the study of a defect (r2SCAN, against HSE06's band edges) predicts that an interstitial Cu atom (Cu_i) in epsilon-Bi2O3 has a defect's formation energy in mid-gap, under the growth that favours it of 1.00 eV and an interstitial's formation energy in mid-gap, from its element of 1.00 eV.
r²SCAN gives Na24Er7GaBr48 [#2] an electronic permittivity by r2SCAN of 3.12.
r²SCAN predicts that CrSi23O48 [#1] has a formation energy of -2.94 eV per atom.
r²SCAN gives the (111) surface of Pd3Hg [#139] a surface energy of 1.36 J/m².
r²SCAN gives Sc3SiN2 [#194] a formation energy of -1.65 eV per atom.
the study of a defect (r2SCAN, against HSE06's band edges) gives Ti substituting for P (TiP) in Cu2P7 [#12] a defect's formation energy in mid-gap, under the growth that favours it of 2.29 eV.
HSE06 predicts that TlSrVO4 [#19] has a computed band gap of 4.30 eV.
r²SCAN gives the (010) surface of Ba3CuGa2 [#15] a surface energy of 0.38 J/m².
HSE06 predicts that Ca2Sn3O8 [#166] has a computed least direct gap of 4.38 eV.
r²SCAN predicts that a neutral Zn-site vacancy (VZn) in kesterite Ag2ZnGeS4 [#82] has a change of the net moment by a vacancy of 0.84 μB.
When LuBi (Fm-3m) is measured, the band gap is 0 eV (metallic, no gap). r2SCANh predicts that rock-salt LuBi has a computed band gap of 0.00 eV.
r2SCAN+rVV10 predicts that a neutral Te-site vacancy (VTe) in Hg2GeTe4 [#121] has a change of the net moment by a vacancy of 0.00 μB.